Calculated properties

Task: estimate the r2SCAN result for simple cubic Sn.
Answer: density of states within about 0.4 eV of the Fermi energy 0.534 states/eV per atom and maximum zone-centre vibrational frequency of the computational cell 112.2 cm-1

In the lab, CuAlS2 (I-42d) shows a volume of 18.57 Å³/atom (diffraction).
Task: estimate the PET-OMat-S+D3(BJ) (machine-learned potential) result for chalcopyrite CuAlS2 [I-42d].
Answer: volume per atom 18.0 Å³ per atom

Q: What does PBEsol give for CoCuO₈Rh₄ [F4̄3m, cubic]?
A: The ΔEf is -0.74 eV/atom.

Task: estimate the HSE06@PBE result for AsGaInP [Cm, monoclinic] (-0.75% biaxial strain in the (001) plane).
Answer: calculated bandgap 0.82 eV

Q: What does HSE06@PBE give for Ge₅N₈Si [Pm, monoclinic] (+2% uniaxial strain along [001], other dimensions held)?
A: The calculated minimum vertical band gap is 3.448 eV.

Q: What does PBEsol give for brannerite-type O₆V₂Zn [C2/m, monoclinic]?
A: The average nearest-neighbor distance at the 2-coordinate Zn site is 1.960 Å.

Task: estimate the PBE+D3 result for AlAs₂Ga₂P [I4̄m2, tetragonal].
Answer: volume per atom 22.4 Å³ per atom

Task: estimate the PBE result for Li2InCl5 [I4/m].
Answer: effective mass of electrons 1.03 m_0

Q: What does PW91 give for AlN₄Y₃ [Cmmm, orthorhombic] (Imma order) (remark: doubtful: it includes the strain energy of another functional's geometry)?
A: The ΔEf is -1.43 eV/atom.

Task: estimate the PBEsol result for TaTiN2 [P-6] (+1.5% biaxial strain in the (0001) plane).
Answer: lattice constant a 5.189 Å, c lattice constant 5.637 Å, mass density 9.735 g/cm3, mean NN distance 2.068 Å, minimum distance from Ti to its nearest neighbors 2.125 Å and largest Ti–ligand distance in the first coordination shell 2.134 Å

Task: estimate the PBE result for NiSi₂ [Fm3̄m, cubic] (+2.25% shear strain between [001] and [110]).
Answer: calculated bandgap 0.00 eV

Q: What does PBEsol give for GeMg₂O₆Sn [R3, rhombohedral] (at 2 GPa)?
A: The change in cell volume is -1.229 %.

Q: What does AM05 give for AsGaInN [P3m1, trigonal] (+3.6% uniaxial strain along [1-100], other dimensions held)?
A: The calculated bandgap is 0.00 eV.

Q: What does PET-OMAD-S (machine-learned potential) give for Sn2GeSi2 [Imm2] (+2.4% uniaxial strain along [100])?
A: The strain-induced change in total energy is 2.938 meV per atom and the uniaxial stress (tension positive) is 1.501 GPa.

Task: estimate the rVV10 result for GePbSe₃ [P3m1, trigonal].
Answer: elastic stiffness coefficient c33 56.67 GPa and elastic stiffness coefficient c44 3.99 GPa

Task: estimate the PBEsol result for MgZnO2 [R-3m] (+1% biaxial strain in the (0001) plane).
Answer: lattice constant a 3.037 Å, c lattice constant 14.52 Å, mass density 5.224 g/cm3, mean NN distance 2.123 Å, minimum distance from Mg to its nearest neighbors 2.115 Å and largest Mg–ligand distance in the first coordination shell 2.115 Å

Task: estimate the PBEsol result for S₄SnV [Cmmm, orthorhombic] (at 3 GPa).
Answer: volume per atom 19.5 Å³ per atom

Q: What does PET-MAD-S 1.6 (machine-learned potential) give for GaIn₃Te₄ [Cmmm, orthorhombic]?
A: The GH is 17.90 GPa, the VRH-averaged elastic modulus E is 46.43 GPa, the Hill-averaged Poisson ratio is 0.297, the polycrystalline P-wave velocity is 3.067 km/s, the transverse acoustic velocity vT in polycrystalline form is 1.649 km/s and the θD from elastic constants is 178.1 K.

Q: What does HSE06 give for HfNPbSb [P3m1, trigonal]?
A: The calculated bandgap is 0.00 eV.

Q: What does SevenNet-l3i5 (machine-learned potential) give for AlCu₂InO₄ [P3̄m1, trigonal]?
A: The volume per atom is 12.1 Å³ per atom.

Q: What does PBE give for a two-dimensional (2D) nanosheet of S₂Ta?
A: The workfunction is 5.09 eV.

Q: What does rSCAN give for Sc2O2Se [I4/mmm]?
A: The effective mass of electrons is 3.13 m_0.

Task: estimate the PBEsol result for KLaO₆Sn₂ [P4/mmm, tetragonal].
Answer: volume per atom 13.4 Å³ per atom

Task: estimate the PBE+D3(BJ) result for LiNa₅Se₆ [P6̄2m, hexagonal] (remark: doubtful: it includes the strain energy of another functional's geometry).
Answer: ΔEf -0.83 eV/atom